First-principles data

Compound & Space group & Theory & Remark & Result & experiment \\
\hline
TiCu$_{2}$Zn & #225 & PBEsol & - & logarithmic mean energy of the phonons that couple 14.7 meV; product of λ and the phonons' mean square energy 88 meV² & - \\
Mg$_{2}$PtGe & #194 & r2SCAN & - & net magnetic moment 0.00 μB/atom & - \\
HoCuPH & #129 & r2SCAN & 4f levels left out & conductivity mass with 10²⁰ electrons per cm³ at 300 K 0.36 mₑ; conductivity mass with 10²⁰ holes per cm³ at 300 K 0.64 mₑ; two-signed Seebeck coefficient at 300 K -17 μV/K; complexity factor with 10²⁰ electrons per cm³ at 300 K 2.7; complexity factor with 10²⁰ holes per cm³ at 300 K 3.0 & - \\
t-hafnium dioxide & - & r2SCAN & - & shear modulus 63.8 GPa; Young's modulus 173 GPa & HfO2 (P21/c): shear modulus 109.2 GPa (powder, sonic resonance at room temperature); HfO2 (monoclinic, P21/c): Young's modulus 240 GPa (298 K) \\